Computed values

Calculations on orthorhombic Gd3Sn7 (space group Cmmm) with HSEsol yield a net spin moment of 2.1 μB per atom.
Calculations on tetragonal MgAu8 (space group I4/mmm) with PBEsol yield a density of states N(E) averaged over approximately EF ± 0.2 eV of 0.319 states/eV per atom.
Calculations on orthorhombic MnS2 (space group Fmm2) with EV93 yield a net spin moment of 0.4 μB per atom.
With LDA (VWN), we obtain for Ta5Fe4Cu (space group P4/mmm) a density of states N(E) averaged over approximately EF ± 0.2 eV of 0.798 states/eV per atom, a spin polarization ratio near the Fermi energy of 47.42 % and a largest atomic spin magnetic moment of 0.983 Bohr magnetons.
Calculations on rhombohedral Pd2CuSn4 (space group R-3m) (+1% biaxial strain in the (11-20) plane) with HSE06 yield an average volume per atom of 21 Å³/atom.
With PBEsol+DMFT, we obtain for trigonal HfTi2Te6 (space group P-31m) (P-31m order with 67% unlike pairs) a largest long-lived d-shell local moment in the paramagnetic state of 0.118 Bohr magnetons, a largest instantaneous d-shell moment m_inst of 1.534 Bohr magnetons and a quasiparticle mass enhancement factor m*/mb of 1.125.
Calculations on rhombohedral Co2Cu4Al (space group R3m) with PET-OMat-S (machine-learned potential) yield an average volume per atom of 12 Å³/atom.
With PBEsol, we obtain for cubic HfFe5 (space group F-43m) (-1% biaxial strain in the (001) plane) a total energy per atom referenced to zero strain of 2.325 meV atom⁻¹ and an average in-plane stress (σxx + σyy)/2 (tensile > 0) of -2.996 GPa.
Calculations on tetragonal CrFe5Tl2 (space group I4/mmm) with r2SCAN (remark: doubtful; without LO-TO splitting) yield a highest phonon wavenumber at q = 0 (without LO–TO splitting) of 261 cm-1.
With PBEsol, we obtain for orthorhombic LiCu2TaSeS3 (space group Imm2) (remark: doubtful) a mh* (harmonic average over directions) of 0.785 mₑ.
Calculations on tetragonal CrNi2Al3 (space group P4/mmm) (+1% biaxial strain in the (001) plane) with r2SCAN (remark: not the ground state) yield a net spin moment of 0.0 μB per atom.
With MACE-MPA-0 (machine-learned potential), we obtain for trigonal Mg2SiO4 (space group P-3m1) a ΔEf of -2.9 eV atom⁻¹. In the lab, Mg2SiO4 (forsterite, Pnma) shows a formation enthalpy of -2178.5 kJ/mol, or -3.2255 eV/atom (298 K).
With PBEsol, we obtain for tetragonal Ca2NbO4 (space group I4/mmm) a density of states N(E) averaged over approximately EF ± 0.2 eV of 0.376 states/eV per atom.
Calculations on orthorhombic Cr4FeIr4 (space group Imm2) with HSE06 (remark: doubtful: the cells may differ in a second way, such as a distortion that only some of them made, so their differences needn't come from the stated change) yield a density of states N(E) averaged over approximately EF ± 0.2 eV of 0.622 states/eV per atom.
Calculations on MnGaAl2 (space group I4/mmm) with HSE06 (remark: doubtful) yield a ΔEf of -0.1 eV atom⁻¹.
With r2SCAN, we obtain for hexagonal Ni2Mo3O8 (space group P6_3mc) (+2% uniaxial strain along [0001]) (remark: doubtful: a label or description may not fit the structure that was computed) a unit-cell edge length a of 5.729 Å, a cell length c of 10.32 Å, a calculated density of 6.037 g/cc, an avg. NN distance rNN of 1.958 Å, a shortest Mo–neighbor distance in the first coordination shell of 2.000 Å and a distance from molybdenum to the furthest atom in its first coordination sphere of 2.069 Å. Experiment gives unstrained Ni2Mo3O8 (P63mc) a = 5.757, c = 9.88 Å (300 K, powder diffraction).
Calculations on trigonal Nb3SnS5Se3 (space group P3m1) (at 2 GPa) with HSE06 yield a density of states N(E) averaged over approximately EF ± 0.4 eV of 0.379 states/eV per atom.
With PET-MAD-S 1.6 (machine-learned potential), we obtain for CsTaBr3 (space group P63/mmc) a VRH shear modulus G of 11.31 GPa, a Young's modulus (Voigt–Reuss–Hill average) of 28.74 GPa, an elastic constant C11 of 22.35 GPa, an elastic constant C12 of 11.74 GPa, an elastic constant C13 of 19.11 GPa and an elastic constant C33 of 77.69 GPa.
With r2SCAN+SOC, we obtain for AgTeS2 (space group Pmn21) (-1% biaxial strain in the (010) plane) (remark: doubtful: the average over energy may be far from the value at the Fermi level itself, and can even change the other way) a density of states N(E) averaged over approximately EF ± 0.2 eV of 0.190 states/eV per atom.
With PET-OMat-S (machine-learned potential), we obtain for hexagonal NiAuCu3In (space group P-6m2) an average volume per atom of 14 Å³/atom.
With SevenNet-0 (machine-learned potential), we obtain for orthorhombic Pt3Ni2Al (space group Cmmm) an incompressibility of 199 GPa.
Calculations on α-PbO (space group P4/nmm) with HSE06 yield a calculated bandgap energy of 1.9 eV. Experiment gives it a band gap of 1.9 eV (tetragonal, indirect).
Calculations on rhombohedral CsOsF6 (space group R-3m) with AM05 yield a net spin moment of 0.4 μB per atom.
With r2SCAN, we obtain for orthorhombic Os4O5 (space group Cmcm) (on the lattice of Fe4O5) a density of states N(E) averaged over approximately EF ± 0.4 eV of 0.654 states/eV per atom.
Calculations on orthorhombic BaCdH4F8 (space group F222) (on the lattice of SrCdH4F8) with PBEsol (remark: doubtful) yield a mh* (harmonic average over directions) of 3.518 mₑ.
Calculations on orthorhombic W2Ru2Cu3Ni (space group Cmmm) with r2SCAN yield a density of states N(E) averaged over approximately EF ± 0.4 eV of 0.703 states/eV per atom and an energy relative to the ordered Fmmm structure of -3.384 meV atom⁻¹.
With rSCAN, we obtain for rhombohedral ordered CoSbSe0.25S0.75 (space group R3) (remark: doubtful: it includes the strain energy of another functional's geometry) a ΔEf of -0.3 eV atom⁻¹.
With LDA, we obtain for tetragonal TiPdAu (space group I4mm) (-1% uniaxial strain along [110]) a density of states N(E) averaged over approximately EF ± 0.2 eV of 0.539 states/eV per atom, an average electron speed at the Fermi level of 3.567 10⁵ m/s, a total energy per atom referenced to zero strain of 1.409 meV atom⁻¹ and an axial stress under uniaxial loading (tensile positive) of -2.871 GPa.
With PBEsol, we obtain for tetragonal Na2AgBiS4 (space group I-4) (remark: doubtful: it relaxed to a cell whose proportions differ from the given one's by over 8%) a calculated bandgap energy of 0.3 eV.
With GFN1-xTB (tight binding), we obtain for orthorhombic CSi4 (space group Imm2) (remark: doubtful: the k-mesh, or the interpolation on it, may be too coarse) a density of states N(E) averaged over approximately EF ± 0.2 eV of 0.059 states/eV per atom.
Calculations on triclinic Ge8H24N6NiO4 (space group P-1) with r2SCAN+rVV10 yield a mh* (harmonic average over directions) of 3.283 mₑ and a largest atomic spin magnetic moment of 1.555 Bohr magnetons.
With HISS, we obtain for tetragonal ordered Zn0.5Hg0.5SiP2 (space group I-4) a calculated bandgap energy of 2.5 eV.